## Zr4CN [Imma]
r²SCAN results
remark: the magnetic order is undecided
net magnetic moment: 0.1 μB per atom

## Ti2Co [Fd-3m]
r²SCAN results
net magnetic moment: 0.0 μB per atom

## Ta3In [Pm-3n]
optB86b-vdW results
net magnetic moment: 0.0 μB per atom

## AuAsSe [Pca21]
r2SCAN+D4 results
net magnetic moment: 0.0 μB per atom

## 2H β-gallium monoselenide
HSE06+D3 results
net magnetic moment: 0.0 μB per atom

## ZrW7 [P4/mmm]
optB86b-vdW results
net magnetic moment: 0.0 μB per atom

## Ba2Ag3Ga [Imm2]
r2SCAN+rVV10 results
net magnetic moment: 0.1 μB per atom

## Ti2VO5 [P21/m]
r2SCAN+U results
remark: the magnetic order is undecided
net magnetic moment: 0.0 μB per atom

## chalcopyrite magnesium germanium diphosphide
r²SCAN results
net magnetic moment: 0.0 μB per atom

## common salt
r2SCAN+rVV10 results
net magnetic moment: 0.0 μB per atom

## CaSe [F-43m]
r²SCAN results
net magnetic moment: 0.0 μB per atom

## lanthanum rhodium oxide [Pnma]
r²SCAN results
net magnetic moment: 0.0 μB per atom

## NdBiO2Cl2 [P4mm]
r2SCANh results
remark: 4f moments left out
net magnetic moment: 0.0 μB per atom

## zircon-type europium(III) vanadate
r²SCAN results
remark: the magnetic order is undecided
net magnetic moment: 1.0 μB per atom

## Cu2InBSe4 [I-4]
HSE results
net magnetic moment: 0.0 μB per atom

## Y5Cu2Te2 [Cmce]
r2SCAN+rVV10 results
remark: the magnetic order is undecided
net magnetic moment: 0.1 μB per atom

## Dy4MgS7 [Cm]
r2SCAN+rVV10 results
remark: 4f moments left out
net magnetic moment: 0.0 μB per atom

## Zr2Te3 [C2/m]
r²SCAN results
net magnetic moment: 0.0 μB per atom

## CdWN2 [P63mc]
r2SCANh results
net magnetic moment: 0.0 μB per atom

## In3SnO6 [R-3]
r²SCAN results
net magnetic moment: 0.0 μB per atom

## LuTiSbO6 [P312]
HSE results
net magnetic moment: 0.0 μB per atom

## Cu4Al [P2_13]
r²SCAN results
net magnetic moment: 0.0 μB per atom

## tetrasulphur dinitride [P4_2nm]
r2SCAN+rVV10 results
net magnetic moment: 0.0 μB per atom

## α-diantimony tritelluride
rev-vdW-DF2 results
net magnetic moment: 0.0 μB per atom

## Fe2Ni3 [I4/mmm]
r²SCAN results
net magnetic moment: 1.6 μB per atom
experiment: Fe0.4Ni0.6 (alloy, Fm-3m): saturation moment per atom 1.5 μB (magnetisation)

## Sr4Ti5Si4O22 [C2/m]
r²SCAN results
net magnetic moment: 0.0 μB per atom

## strontium cerium oxide [R3c]
r²SCAN results
net magnetic moment: 0.0 μB per atom

## KSr8 [I4/mmm]
r²SCAN results
remark: the magnetic order is undecided
net magnetic moment: 0.2 μB per atom

## InSiTe3 [P-31m]
r2SCAN+rVV10 results
net magnetic moment: 0.0 μB per atom

## La2HgS4 [I-42d]
r²SCAN results
net magnetic moment: 0.0 μB per atom

## La3HfO [Pm-3m]
r2SCAN+rVV10 results
net magnetic moment: 0.0 μB per atom

## Mg4VO5 [C2/m]
r²SCAN results
net magnetic moment: 0.0 μB per atom